DFT results

crystal; symmetry; case; functional; remark; result; measured
CoB; Pnma; +0.8% biaxial strain in the (001) plane; r2SCAN+rVV10; -; V/N 7.6 Å³/atom; unstrained CoB (Pnma): volume 7.86 Å³/atom (diffraction)
B2 Hf1 Pb1 Se6; R-3; -; MACE-MPA-0 (machine-learned potential); -; formation energy per atom -0.44 eV per atom; -
Al2 As3 Cd1 Ge1 Sb1; Cm; -; DFT (LDA); -; "orientationally averaged effective hole mass (harmonic average) 0.138 m_e; shear modulus (VRH average) 34.36 GPa; Young's modulus (Voigt–Reuss–Hill average) 87.64 GPa; frequency of the highest optical mode at Γ in the computed cell 349.3 cm^-1; Hill-averaged Poisson ratio 0.276; v_L (polycrystal) 4.737 km s⁻¹"; -
Sn1 Ta1 Ti2; Cmcm; -; DFT (PBEsol); -; V/N 17.5 Å³/atom; -
CsRb3AuICl2; Pm; -; r2SCAN+D3(BJ)-ATM; -; formation energy per atom -1.66 eV per atom; -
Bi1 In1; P4/nmm; (001) in-plane biaxial strain of +0.8%; hybrid DFT (HSE06); without LO-TO splitting; highest optical phonon frequency at Γ 126 cm^-1; -
Ge1 Hf1 O8 Ti2; Imm2; -; DFT (PBEsol); -; V/N 10.7 Å³/atom; -
TaAu2Al; P63/mmc; -; hybrid DFT (HSE06); -; electronic DOS in a window of about ±0.2 eV centered on the Fermi energy 0.287 states/eV per atom; -